LaSi3N5 (P212121): calculated and measured properties

Band gap: calculated: r2SCAN+rVV10 3.70 eV; DFT-HSE06 4.72 eV; DFT-r2SCAN 3.70 eV; DD-RSH-CAM 5.40 eV; DD-r2SCANH with spin-orbit coupling 5.39 eV | experiment: 4.5 eV (optical gap, as the onset of absorption, at an unstated temperature, by diffuse reflectance)
Lattice thermal conductivity at 300 K: calculated: Boltzmann equation in r2SCAN 7.81 W/(m K); DFT-r2SCAN 7.8 W/(m K) | experiment: 4.1 W/(m K) (thermal conductivity, ceramic)
Young's modulus: calculated: DFT-r2SCAN 257 GPa; r2SCAN+rVV10 258 GPa | experiment: 246 GPa (ceramic)
Poisson's ratio: calculated: DFT-r2SCAN 0.26 | experiment: 0.238 (ceramic)